Simulation summary

crystal	space group	theory	remark	ΔHf [eV/atom]	experimental value
double perovskite Cs2CuBiCl6	Fm-3m	GGA-PBEsol	-	-1.39	-
full-Heusler ZrCo2Ga	Fm-3m	RPA@PBEsol	doubtful: it includes the strain energy of another functional's geometry	-0.41	-
Rb2MoBr5I	I4mm	r2SCAN meta-GGA	-	-1.40	-
orthorhombic GeSn3	Pmmn	HSE06 hybrid DFT	doubtful: it includes the strain energy of another functional's geometry	0.03	-
cubic MnCo2Al	Fm-3m	OFR2	-	-0.41	MnCo2Al (alloy, Pm-3m): formation enthalpy = -110.4 kJ/mol, or -0.2861 eV/atom (298 K, high-temperature direct synthesis calorimetry)
tetragonal Cr6CoRh	P-4m2	GGA-PBEsol	-	0.05	-
monoclinic Ti4InGa	C2/m	TM	doubtful: it includes the strain energy of another functional's geometry	-0.31	-
tetragonal CoVAl	I4mm	r2SCAN meta-GGA	-	-0.29	-
triclinic C10H10Au2Cl2N2Se2	P-1	r²SCAN+rVV10	-	-0.03	-
hexagonal TiMoS2Te2	P-6m2	rev-vdW-DF2	-	-0.78	-
trigonal Ba2SrZr2SnO9	P-3m1	HSE06 hybrid DFT	-	-3.09	-
tetragonal TiTaRu2Al4	P4mm	r2SCAN meta-GGA	-	-0.38	-